First-principles data

hexagonal phosphorus pentoxide (R3c)
functional: r2SCAN+D3
mean atomic volume: 13.8 Å³/atom
lab value: volume = 14.59 Å³/atom (diffraction)

full-Heusler InMnCu2
functional: MACE-MPA-0 (a learned potential that was trained on PBE), at its own relaxed structure and not DFT's
mean atomic volume: 15.1 Å³/atom
lab value: volume = 15.02 Å³/atom (diffraction)

Rb3Ta2AsS11 (Cc)
functional: PBE+D3
mean atomic volume: 25.6 Å³/atom
lab value: volume = 25.67 Å³/atom (100 K, diffraction)

alpha-zirconium monosilicide
functional: PBEsol
mean atomic volume: 17.3 Å³/atom
lab value: volume = 17.41 Å³/atom (diffraction)

LaRu4Sb12 (Im-3)
functional: optB86b-vdW
mean atomic volume: 24.0 Å³/atom

trigonal Bi2Cs3I6Cl3 (P-3m1)
functional: PBE+D3
mean atomic volume: 42.1 Å³/atom

orthorhombic VAg2I3O11 (Pbca)
functional: PBEsol
mean atomic volume: 13.8 Å³/atom

omeiite (OsAs2)
functional: r2SCAN
mean atomic volume: 17.1 Å³/atom
lab value: volume = 16.82 Å³/atom (diffraction)

α-aluminum hydride
functional: r2SCAN+D4
mean atomic volume: 8.2 Å³/atom
lab value: AlH3 (Pnnm): volume = 9.52 Å³/atom (293 K, diffraction)

chalcopyrite silver gallium sulfide (I-42d)
functional: optB86b-vdW
mean atomic volume: 21.6 Å³/atom
lab value: volume = 21.30 Å³/atom (diffraction)

tetragonal Ag2Lu (I4/mmm)
functional: r2SCAN+D3
mean atomic volume: 19.6 Å³/atom

orthorhombic Sr4V2O21Se6 (Fdd2)
functional: SCAN
mean atomic volume: 14.8 Å³/atom
lab value: volume = 14.90 Å³/atom (296 K, diffraction)

monoclinic lanthanum calcium oxyborate (Cm)
functional: vdW-DF-cx
mean atomic volume: 12.8 Å³/atom
lab value: volume = 13.01 Å³/atom (diffraction)

B32 InLi
functional: r2SCANh
mean atomic volume: 19.6 Å³/atom
lab value: volume = 19.53 Å³/atom (diffraction)

orthorhombic terbium orthoferrite (Pnma)
functional: r2SCAN
mean atomic volume: 11.3 Å³/atom
lab value: volume = 11.39 Å³/atom (diffraction)

paraelectric antimony sulfoiodide
functional: PBE
mean atomic volume: 34.3 Å³/atom
lab value: volume = 29.49 Å³/atom (diffraction)